First-principles data

Within GGA-PBEsol, Ni$_{4}$Ag$_{5}$ (I4/mmm, #139) (lattice fixed to that of Ni$_{4}$Cu$_{5}$) is found to have a C$_{33}$ of 581.8 GPa, a C$_{44}$ of 213.0 GPa, a Poisson's ratio (Voigt–Reuss–Hill average) of 0.377, a v$_{L}$ (polycrystal) of 7.071 km/s, an aggregate shear-wave velocity V$_{S}$ of 3.139 km/s and an elastic-constant Debye temperature T$_{D}$ of 476.6 K.
Within HSEsol, Ti$_{2}$V$_{3}$Fe (R$\bar{3}$m, #166) is found to have a C$_{33}$ of 342.9 GPa, a C$_{44}$ of 90.93 GPa, a Poisson's ratio (Voigt–Reuss–Hill average) of 0.324, a v$_{L}$ (polycrystal) of 7.111 km/s, an aggregate shear-wave velocity V$_{S}$ of 3.628 km/s and an elastic-constant Debye temperature T$_{D}$ of 508.5 K.
Within GAM, PbGeS$_{2}$ (P4/mmm, #123) is found to have a C$_{33}$ of 107.1 GPa, a C$_{44}$ of 25.46 GPa, a Poisson's ratio (Voigt–Reuss–Hill average) of 0.232, a v$_{L}$ (polycrystal) of 4.037 km/s, an aggregate shear-wave velocity V$_{S}$ of 2.385 km/s and an elastic-constant Debye temperature T$_{D}$ of 266.7 K.
Within r2SCAN meta-GGA, Ba$_{2}$AuNiSb$_{2}$ (P$\bar{6}$m2, #187) is found to have a C$_{33}$ of 73.56 GPa, a C$_{44}$ of 25.97 GPa, a Poisson's ratio (Voigt–Reuss–Hill average) of 0.282, a v$_{L}$ (polycrystal) of 3.534 km/s, an aggregate shear-wave velocity V$_{S}$ of 1.947 km/s and an elastic-constant Debye temperature T$_{D}$ of 207.9 K.
AgYPo$_{2}$ (R$\bar{3}$m, #166) was studied in GGA-PBEsol, where its C$_{33}$ equals 69.50 GPa, its C$_{44}$ equals 14.36 GPa, its Poisson's ratio (Voigt–Reuss–Hill average) equals 0.356, its v$_{L}$ (polycrystal) equals 2.968 km/s, its aggregate shear-wave velocity V$_{S}$ equals 1.401 km/s and its elastic-constant Debye temperature T$_{D}$ equals 151.2 K.
YCl3 (P63/m) was studied in GGA-PBEsol, where its C$_{33}$ equals 83.80 GPa, its C$_{44}$ equals 36.24 GPa, its Poisson's ratio (Voigt–Reuss–Hill average) equals 0.275, its v$_{L}$ (polycrystal) equals 4.362 km/s, its aggregate shear-wave velocity V$_{S}$ equals 2.430 km/s and its elastic-constant Debye temperature T$_{D}$ equals 283.2 K.
Experiment gives unstrained ZrN (Fm-3m) a Poisson's ratio of 0.25 and a Debye temperature of 515 K (calorimetric, heat capacity). zirconium(III) nitride (P$\bar{6}$2m, #189) (lattice fixed to that of ZrO) was studied in r2SCAN meta-GGA, where its C$_{33}$ equals 483.6 GPa, its C$_{44}$ equals 125.2 GPa, its Poisson's ratio (Voigt–Reuss–Hill average) equals 0.319, its v$_{L}$ (polycrystal) equals 7.262 km/s, its aggregate shear-wave velocity V$_{S}$ equals 3.744 km/s and its elastic-constant Debye temperature T$_{D}$ equals 532.4 K.
Within GGA-PBEsol, Au$_{2}$CuSnTe$_{4}$ (I$\bar{4}$2m, #121) is found to have a C$_{33}$ of 72.71 GPa, a C$_{44}$ of 21.98 GPa, a Poisson's ratio (Voigt–Reuss–Hill average) of 0.385, a v$_{L}$ (polycrystal) of 3.189 km/s, an aggregate shear-wave velocity V$_{S}$ of 1.382 km/s and an elastic-constant Debye temperature T$_{D}$ of 150.2 K.